Computed values

Formula & Symmetry & Case & Functional & Result & expt. \\
\hline
PbGeSeO$_{6}$ & P312 & - & HSE06 hybrid DFT & computed band gap 3.37 eV & - \\
Mn$_{2}$HfMoO$_{8}$ & Cmmm & - & DFT (PBEsol) & density 6.812 g/cm³; mean distance to the nearest neighbour 1.928 Å; lattice constant a 6.468 Å; lattice constant b 6.519 Å; lattice constant c 5.924 Å; mean distance from the Mo site to its 6 nearest neighbours 1.959 Å & - \\
Ba$_{2}$I$_{3}$Br & P$\bar{3}$m1 & - & MN12-SX & computed band gap 3.31 eV & - \\
LuFeGe$_{2}$ & Cmcm & biaxially strained by -4.5% in the (001) plane, cell otherwise fixed & r2SCAN meta-GGA & density of states within about 0.2 eV of the Fermi level 0.710 states/eV per atom; energy relative to the unstrained cell 58.14 meV/atom; mean in-plane stress, positive in tension -13.65 GPa & - \\
Fe$_{4}$STe$_{3}$ & P4mm & biaxially strained by +1.5% in the (001) plane & MGGAC & density of states within about 0.2 eV of the Fermi level 0.796 states/eV per atom; spin polarisation near the Fermi level -16.08 %; largest spin moment on one atom 2.826 μB & - \\
Sr$_{4}$AuZn$_{3}$ & Pmm2 & - & HSE06 hybrid DFT & computed band gap 0.00 eV & - \\
CoSn$_{2}$ & I4/mcm & biaxially strained by +1.6% in the (100) plane & r2SCAN meta-GGA & volume 18.5 Å³ per atom & unstrained CoSn2 (I4/mcm): volume = 18.42 Å³/atom (diffraction) \\
BeCdHgSe3 & P3m1 & - & r2SCAN meta-GGA & volume 25.1 Å³ per atom & - \\
Ti2CrCoPt2Al2 & F222 & - & DFT (PBEsol) & volume 13.6 Å³ per atom & - \\
Yb$_{3}$Ag$_{2}$HgGe$_{3}$ & Imm2 & - & LAK & density of states within about 0.4 eV of the Fermi level 0.477 states/eV per atom & - \\
CaAu2GeS2Se2 & C2 & - & rev-vdW-DF2 & hole mass (harmonic mean over directions) 0.614 m_e & - \\
Ti$_{5}$WRu$_{4}$ & P4/mmm & - & DFT (PBEsol) & volume 14.4 Å³ per atom & - \\
Mg2Y6N & Fm-3m & -2.4% biaxial strain in the (001) plane, other dimensions held & r²SCAN+SOC & density of states within about 0.2 eV of the Fermi level 0.812 states/eV per atom; energy relative to the unstrained cell 13.02 meV/atom; mean in-plane stress, positive in tension -3.327 GPa & - \\
NiTe2 & Cmcm & - & rVV10 & formation energy -0.13 eV per atom & NiTe2 (P-3m1): formation enthalpy = -21 kcal/mol, or -0.304 eV/atom (298 K) \\
Ta$_{3}$WSe$_{6}$ & R3 & - & TM & computed band gap 0.00 eV & - \\
Al$_{2}$PAs & Pmn2$_{1}$ & - & MACE-MPA-0 (machine-learned potential) & lowest optical phonon at the zone centre (negative if imaginary) 66.23 cm⁻¹ & - \\